Computed values

Formula & Space group & Case & Method & Result & lab value \\
\hline
BiCs₂Sb & #14 & temperature: 300 & r²SCAN+rVV10 & c-axis κ_lat at 300 K from first-principles Boltzmann transport (r²SCAN) 0.34 W/(m·K) & - \\
Zn₄Cd₃HgMg₄As₈ & #80 & temperature: 300 & r2SCAN meta-GGA & c-axis κ_lat at 300 K from first-principles Boltzmann transport (r²SCAN) 0.42 W/(m·K) & - \\
BeZnSe₂ & #122 & temperature: 300 & r²SCAN+rVV10 & c-axis κ_lat at 300 K from first-principles Boltzmann transport (r²SCAN) 18.19 W/(m·K) & - \\
AgAl2SbTe2 & I-4m2 & temperature: 300 & r²SCAN+rVV10 & c-axis κ_lat at 300 K from first-principles Boltzmann transport (r²SCAN) 1.34 W/(m·K) & - \\
Al₅Ga₃O₁₂ & #8 & temperature: 300 & r2SCAN meta-GGA & c-axis κ_lat at 300 K from first-principles Boltzmann transport (r²SCAN) 16.35 W/(m·K) & - \\
AlAgGe₂As₄ & #82 & temperature: 300, grain: 50 & r2SCAN meta-GGA & c-axis κ_lat at 300 K from first-principles Boltzmann transport (r²SCAN) 8.39 W/(m·K); bulk-normalised phonon thermal conductivity κph/κph,bulk at grain size d = 50 nm and T = 300 K (r2SCAN) 31 % & - \\
SnCdCs₂Te₄ & #121 & temperature: 300 & r²SCAN+rVV10 & c-axis κ_lat at 300 K from first-principles Boltzmann transport (r²SCAN) 1.37 W/(m·K) & - \\
dolomite-type CaSnB₂O₆ & - & temperature: 300 & r2SCAN meta-GGA & c-axis κ_lat at 300 K from first-principles Boltzmann transport (r²SCAN) 7.43 W/(m·K) & - \\
potassium orthostannate (K₄SnO₄) & #2 & temperature: 300 & r2SCAN meta-GGA & c-axis κ_lat at 300 K from first-principles Boltzmann transport (r²SCAN) 1.19 W/(m·K) & - \\
WCs₂Se₄ & #62 & temperature: 300 & r²SCAN+rVV10 & c-axis κ_lat at 300 K from first-principles Boltzmann transport (r²SCAN) 0.28 W/(m·K) & - \\
CePbTeO₆ & #19 & temperature: 300 & r2SCAN meta-GGA & c-axis κ_lat at 300 K from first-principles Boltzmann transport (r²SCAN) 1.67 W/(m·K) & - \\
BeGe₂Si₃As₂ & #115 & temperature: 300 & r2SCAN meta-GGA & c-axis κ_lat at 300 K from first-principles Boltzmann transport (r²SCAN) 70.45 W/(m·K); increase in κL from natural abundance to isotopically pure at 300 K in r2SCAN 21.8 % & - \\
half-Heusler CoHfSb & - & temperature: 300 & r2SCAN meta-GGA & c-axis κ_lat at 300 K from first-principles Boltzmann transport (r²SCAN) 22.25 W/(m·K) & thermal conductivity = 14.5 W/(m K) (polycrystal, 300 K, laser flash) \\
Bi₂PbAl₉Sb₇Te & #160 & temperature: 300 & r2SCAN meta-GGA & c-axis κ_lat at 300 K from first-principles Boltzmann transport (r²SCAN) 1.29 W/(m·K) & - \\
RuZrTe & #216 & temperature: 300 & r2SCAN meta-GGA & c-axis κ_lat at 300 K from first-principles Boltzmann transport (r²SCAN) 18.62 W/(m·K) & - \\
neodymium digermanate (Nd₂Ge₂O₇) & #227 & temperature: 300 & r2SCAN meta-GGA & c-axis κ_lat at 300 K from first-principles Boltzmann transport (r²SCAN) 5.85 W/(m·K) & - \\
BiScO4 & Cmmm & temperature: 300 & r2SCAN meta-GGA & c-axis κ_lat at 300 K from first-principles Boltzmann transport (r²SCAN) 33.38 W/(m·K) & - \\
ZnSb2 & P41212 & temperature: 300 & r2SCAN meta-GGA & c-axis κ_lat at 300 K from first-principles Boltzmann transport (r²SCAN) 5.14 W/(m·K) & - \\
GaAlTeO6 & P42nm & temperature: 300 & r2SCAN meta-GGA & c-axis κ_lat at 300 K from first-principles Boltzmann transport (r²SCAN) 25.44 W/(m·K) & - \\
TiZnCu₂Te₄ & #111 & temperature: 300 & r2SCAN meta-GGA & c-axis κ_lat at 300 K from first-principles Boltzmann transport (r²SCAN) 5.03 W/(m·K) & - \\
behierite (tantalum orthoborate) & - & temperature: 300 & r2SCAN meta-GGA & c-axis κ_lat at 300 K from first-principles Boltzmann transport (r²SCAN) 52.17 W/(m·K) & - \\
TiPd₂O₆ & #11 & temperature: 300 & r2SCAN meta-GGA & c-axis κ_lat at 300 K from first-principles Boltzmann transport (r²SCAN) 7.27 W/(m·K) & - \\
ThRhSb & F-43m & temperature: 300 & r2SCAN meta-GGA & c-axis κ_lat at 300 K from first-principles Boltzmann transport (r²SCAN) 3.80 W/(m·K) & - \\
RuSiSe & #31 & temperature: 300, grain: 20 & r²SCAN+rVV10 & c-axis κ_lat at 300 K from first-principles Boltzmann transport (r²SCAN) 26.44 W/(m·K) & - \\